According to DFT-PBE, ZrSSe [P6_3mc] (remark: doubtful) has a DOS near EF (about ±0.2 eV) of 0.174 states/eV per atom.
At the DFT (LDA) level, a sheet of α-GeSe [Pnma] (2 layers) shows an ionisation energy of 4.4 eV. Experiment gives GeSe (orthorhombic layered, Pnma) an ionisation energy of 5.48 eV (XPS).